DFT results

Experimentally, unstrained SiC (α, wurtzite, P63mc) has an electron mass of 0.6 m_e.
Task: estimate the LAK result for silicon carbide (SiC) (space group P-6m2) (under uniaxial strain of +2% in the [1-100] direction).
Answer: electron effective mass 0.45 m_e

Task: estimate the DFT-PBEsol result for ZrNbCN (space group R3m).
Answer: density of states within about 0.2 eV of the Fermi level 0.325 states/eV per atom and mean Fermi velocity 6.755 10⁵ m/s

Task: estimate the CHGNet 0.3.0 (machine-learned potential) result for Ti2Ta2NbVC6 (space group Amm2) (-1.5% uniaxial strain along [001]).
Answer: energy relative to the unstrained cell 1.849 meV/atom and uniaxial stress, positive in tension -3.873 GPa

As measured, ZnO (adamantine, P63mc) has a band gap of 3.3 eV (300 K).
Q: What does GW (G0W0 from PBEsol) give for BCT-zinc oxide?
A: The calculated band gap is 1.9 eV.

Q: What does DFT-PBEsol give for Si2GeSn (space group Pmm2) ([100]–[001] shear strain: +4.5%)?
A: The lowest optical phonon at the zone centre (negative if imaginary) is 72.37 cm⁻¹.

Q: What does DFT-PBE give for Sn3SiGe4 (space group P3m1) (under biaxial strain of -0.5% in the (11-20) plane)?
A: The strain normal to the (11-20) plane is 0.868 %.

Task: estimate the GW (G0W0 from PBE) result for SnSi3O8 (space group C2/m).
Answer: calculated smallest direct gap 5.854 eV

Task: estimate the SevenNet-l3i5+D3(BJ) (machine-learned potential) result for CdZnSeTe (space group Pmm2) (-2.4% biaxial strain in the (100) plane).
Answer: energy relative to the unstrained cell 8.064 meV/atom and mean in-plane stress, positive in tension -1.889 GPa

Task: estimate the PET-MAD-S 1.6 (machine-learned potential) result for WTiN (space group P31m) (under biaxial strain of -2.4% in the (0001) plane).
Answer: volume 12 Å³/atom

Q: What does rev-vdW-DF2 give for WMo3Te8 (space group Imm2) (+1% biaxial strain in the (010) plane)?
A: The longest distance from Te to its first shell of neighbours is 2.742 Å and the strain normal to the (010) plane is -0.508 %.

Q: What does SevenNet-l3i5 (machine-learned potential) give for Sc3Y2N5 (space group R-3m)?
A: The elastic constant C44 is 117.3 GPa.

Task: estimate the DFT (r2SCAN) result for Zn2Hg2S3Se (space group P3m1).
Answer: density 6.249 g/cm³, mean distance to the nearest neighbour 2.439 Å, lattice constant a 4.028 Å, lattice constant c 13.38 Å and mean distance from the Hg site to its 4 nearest neighbours 2.540 Å

Task: estimate the vdW-DF-C09 result for RhAl2 (space group P4/mmm).
Answer: formation energy -0.6 eV/atom

Q: What does DFT-PBE give for Nb3Ta2C2N3 (space group Amm2) (under biaxial strain of +2% in the (001) plane)?
A: The volume is 11 Å³/atom.

Task: estimate the DFT-PBE result for BiCoV10Sb4 (space group I422).
Answer: magnetic moment 0.0 μB/atom

In the lab, In2O3 (R-3c) shows a highest zone-centre phonon of 590 cm⁻¹ (the highest Raman-active mode, of Eg symmetry, at room temperature, by Raman scattering, on a powder).
Q: What does DFT-PBE give for corundum-type indium oxide (under biaxial strain of +2.4% in the (0001) plane) (remark: without LO-TO splitting)?
A: The highest zone-center phonon is 537 cm-1.

Q: What does PET-OMAD-S (machine-learned potential) give for Sn2CGe (space group P3m1)?
A: The bulk modulus is 73 GPa.

Q: What does SCAN give for Mo4Ti3 (space group C2/m)?
A: The density of states within about 0.2 eV of the Fermi level is 1.070 states/eV per atom.

Q: What does DFT-PBEsol give for CuNaCl2 (space group R-3m) (keeping the NaCuBr2 lattice) (remark: doubtful)?
A: The hole mass (harmonic mean over directions) is 2.534 m_e.

Q: What does DFT (r2SCAN) give for MgVF5 (space group C2/c)?
A: The magnetic moment is 0.3 μB/atom.

Task: estimate the SevenNet-l3i5 (machine-learned potential) result for Ti4Nb5HfSi6 (space group Amm2).
Answer: bulk modulus 166 GPa

Q: What does DFT (LDA) give for Cu2LiKTe2 (space group P-3m1)?
A: The hole mass (harmonic mean over directions) is 0.207 m_e.

Q: What does DFT-PBEsol give for ZrHfGe2O8 (space group C2/m)?
A: The volume is 11 Å³/atom.

Q: What does DFT (LDA) give for V2SbAsS6 (space group Cm) (keeping the V2PAsS6 lattice)?
A: The magnetic moment is 0.4 μB/atom.

Task: estimate the PET-OMAD-S (machine-learned potential) result for ZrRbCsCl6 (space group F-43m) (remark: without LO-TO splitting).
Answer: highest zone-center phonon 316 cm-1

In the lab, TiO2 (anatase, I41/amd) shows a smallest direct gap of 3.5 eV.
Task: estimate the LDA+U result for titanium dioxide-II.
Answer: calculated smallest direct gap 2.890 eV

Task: estimate the DFT-PBEsol result for In2AlGaAs4 (space group P3m1).
Answer: density 5.104 g/cm³, mean distance to the nearest neighbour 2.504 Å, lattice constant a 4.146 Å, lattice constant c 13.68 Å and mean distance from the As site to its 4 nearest neighbours 2.549 Å

Q: What does DFT (LDA) give for CoNiAl2 (space group P4/mmm) (at 8 GPa)?
A: The volume is 11 Å³/atom.

Q: What does r2SCAN+rVV10 give for TiMoSe3Te (space group P2_1/m) (ε = +1% along [100], all other strain components zero)?
A: The density of states within about 0.4 eV of the Fermi level is 0.297 states/eV per atom.

Q: What does DFT-PBE give for TiAl3-type Pd3Ta?
A: The density of states within about 0.2 eV of the Fermi level is 0.372 states/eV per atom and the mean Fermi velocity is 5.160 10⁵ m/s.

Experimentally, unstrained Ni (cubic close-packed, Fm-3m) has a density of 8.902 g/cm³ (298 K). Experimentally, unstrained Ni (fcc, Fm-3m) has a = 3.52 Å (298 K).
Q: What does DFT-PBEsol give for nickel (Ni) (under biaxial strain of +1.5% in the (111) plane)?
A: The lattice constant a is 3.486 Å, the density is 9.210 g/cm³, the mean distance to the nearest neighbour is 2.445 Å, the shortest distance from Ni to its first shell of neighbours is 2.445 Å, the longest distance from Ni to its first shell of neighbours is 2.484 Å and the strain normal to the (111) plane is -0.923 %.

Task: estimate the DFT-PBEsol result for a 2D form of Bi4Sb2Te9 (+1% in-plane biaxial strain).
Answer: mean distance to the nearest neighbour 3.047 Å, height between the outermost atoms 7.423 Å, shortest distance from Te to its first shell of neighbours 2.971 Å and longest distance from Te to its first shell of neighbours 3.238 Å